Simulation summary

Ag5Pb2O6 (P-31m) by r²SCAN (remark: metallic, and in good metals electrons carry most of the heat) -> κel at 300 K from the Wiedemann–Franz relation 15 W m-1 K-1, Pugh's ductility index (B/G) 5.85, longitudinal acoustic velocity 3.86 km s⁻¹, speed of sound (transverse waves) 1.44 km s⁻¹, Debye sound velocity vD 1.64 km s⁻¹, θD 196 K, κL,min 0.61 W m-1 K-1; vs lab value: Debye temperature 186 K (hexagonal layered, Kagome silver layers, single crystal, calorimetric, specific heat)
MgCdTe2 (Amm2) by r2SCAN+rVV10 -> Pugh's ductility index (B/G) 2.35, longitudinal acoustic velocity 2.77 km s⁻¹, speed of sound (transverse waves) 1.44 km s⁻¹, Debye sound velocity vD 1.62 km s⁻¹, θD 149 K, κL,min 0.30 W m-1 K-1
ZrCu3 (Fm-3m) by r²SCAN -> imaginary part of the interband dielectric function at 0.5 eV 87, imaginary part of the interband dielectric function at 0.75 eV 33, imaginary part of the interband dielectric function at 1 eV 20, imaginary part of the interband dielectric function at 1.25 eV 15, imaginary part of the interband dielectric function at 1.5 eV 12, imaginary part of the interband dielectric function at 2 eV 9.9
La8As3Te4Se (R-3m) by r2SCAN+rVV10 -> As-site Vzz -0.78 ×10²¹ V/m², EFG asymmetry parameter η at the As site 0.92, size of the As NMR quadrupolar coupling CQ 5.87 MHz, highest pure quadrupole resonance frequency of arsenic 3.33 MHz, Se-site Vzz 0.58 ×10²¹ V/m², EFG asymmetry parameter η at the Se site 0.00
rock-salt HoTe by r2SCAN+rVV10 -> density of states at the Fermi level 0.53 per eV per atom
K2ZnBr4 (P21) by r2SCAN+rVV10 -> C44 7.0 GPa, C55 9.3 GPa, C66 4.9 GPa, C15 -5.8 GPa, C25 0.3 GPa, C35 4.5 GPa
AlCrSe3 (Pnma) by r²SCAN -> Al 3p electron count per atom (filled states) 1.7, Cr 3d electron count per atom (filled states) 4.7, DOS-weighted average of E − E_VBM over occupied Cr 3d states -1.82 eV, Se 4p electron count per atom (filled states) 4.6, DOS-weighted average of E − E_VBM over occupied Se 4p states -2.41 eV
Fr2Co3S4 (Ibam) by r²SCAN -> TCW -694 K